Calculated properties

At the HSE06 hybrid DFT level, cubic Zr3AlC (space group Pm-3m) shows a cell volume per atom of 18.2 Å^3/atom. At the GGA-PBEsol level, Sc2SbP (space group P63/mmc) shows a frequency of the lowest Γ-point optical mode (negative values denote imaginary frequencies) of 78.47 cm-1, a phonon-limited basal-plane resistivity at 300 K of 28.41 μΩ-cm, a c-axis resistivity due to electron-phonon scattering at 300 K of 134.3 μΩ-cm, an electron-phonon coupling constant λ of 0.351 and an electron mean free path at 300 K of 5.490 nm. At the DFT-LDA level, In3Sn (space group I4/mmm) shows a formation enthalpy of 0.00 eV atom⁻¹. At the GGA-PBEsol level, rhombohedral RbAg2YCl6 (space group R-3) (remark: doubtful) shows a hole conductivity effective mass (directional harmonic mean) of 3.173 m_e. According to rev-vdW-DF2, cubic HfRuRhGa (space group F-43m) has a near-Fermi-level density of states (DOS, window half-width ≈ 0.2 eV) of 0.097 states/eV per atom. At the DFT-LDA level, monoclinic Sr4CdCuP2As2 (space group Pm) shows a near-Fermi-level density of states (DOS, window half-width ≈ 0.2 eV) of 0.389 states/eV per atom. According to MACE-MPA-0 (machine-learned potential), orthorhombic TiTaP (space group Pmmn) (remark: doubtful: it relaxed to a cell whose proportions differ from the given one's by over 8%; without LO-TO splitting) has a highest Γ-point phonon frequency of 347 cm-1. At the rVV10 level, Sn3GeSe4 (space group Pm) (-2.25% uniaxial strain along [010], other dimensions held) shows a calculated band gap of 0.39 eV. According to PET-OMat-S (machine-learned potential), monoclinic Ga4AlInN4SbP (space group Cm) has a Debye temperature Θ_D from the average sound velocity of 426.5 K. At the GGA-PBEsol level, tetragonal NbRh3Ge2 (space group P4/mmm) shows a frequency of the lowest Γ-point optical mode (negative values denote imaginary frequencies) of 79.99 cm-1. At the GGA-PBEsol level, rhombohedral barium carbodiimide (BaCN2) (space group R-3m) shows a cell volume per atom of 20.1 Å^3/atom. According to PET-MAD-S 1.6+D3(BJ) (machine-learned potential), orthorhombic Ba3CaTe4 (space group Cmmm) (remark: without LO-TO splitting) has a highest Γ-point phonon frequency of 162 cm-1. According to GGA-PBEsol, monoclinic MgBeH2F2 (space group C2) has a calculated band gap of 5.39 eV. According to PET-OMAD-S (machine-learned potential), orthorhombic MgCdSSe (space group Pmm2) (under 1 GPa) has a cell volume per atom of 24.8 Å^3/atom. At the HSE06 hybrid DFT level, 1T-vanadium(IV) selenide shows a near-Fermi-level density of states (DOS, window half-width ≈ 0.4 eV) of 0.339 states/eV per atom, an electron spin polarization in an energy window around E_F of 83.13 % and a highest spin moment of any atom of 1.317 μB. At the DFT-LDA level, rhombohedral Na3Ag3Sb2 (space group R-3m) shows a cell volume per atom of 23.6 Å^3/atom. At the r2SCAN meta-GGA level, Ba4LiZn (space group P4/mmm) shows a theoretical density of 3.654 g/cm^3, an avg. NN distance r_NN of 3.650 Å, a lattice constant a of 4.246 Å, a lattice constant c of 15.67 Å and an average Li-site bond length (8 nearest neighbors) of 3.759 Å. According to r2SCAN meta-GGA, monoclinic RbCdIrI4Cl2 (space group C2) has a cell volume per atom of 37.6 Å^3/atom. According to HSE06 hybrid DFT, monoclinic BaPbS2 (space group Pm) has a calculated band gap of 1.81 eV. At the r2SCAN+D3(BJ)-ATM level, Ruddlesden–Popper Sr3Ti2O7 (space group I4/mmm) (-0.8% biaxial strain in the (001) plane) shows a frequency of the lowest Γ-point optical mode (negative values denote imaginary frequencies) of 94.18 cm-1, an average high-frequency dielectric constant of 4.916, a polarization-averaged long-wavelength refractive index of 2.217 and an optical anisotropy Δn (n_e − n_o) of -0.053. As measured, unstrained Sr3Ti2O7 (I4/mmm) has an electronic permittivity of 4.7 (powder, infrared reflectivity fit). According to GGA-PBEsol, LaSc2S3 (space group P-3m1) has a bulk modulus of 100 GPa. According to r2SCAN meta-GGA, monoclinic KAgZn3O4 (space group Cm) (remark: doubtful) has a hole conductivity effective mass (directional harmonic mean) of 1.089 m_e. According to HSE06+D3(BJ), monoclinic Hf2H4SeS3 (space group Cm) (remark: doubtful: the cell and its end members may not have kept one structure) has a formation energy referenced to the C2/m phases of HfH2Se2 and HfH2S2 of 0.420 meV per atom. At the r2SCAN meta-GGA level, Ti2CoSi (space group F-43m) shows a formation enthalpy of -0.40 eV atom⁻¹.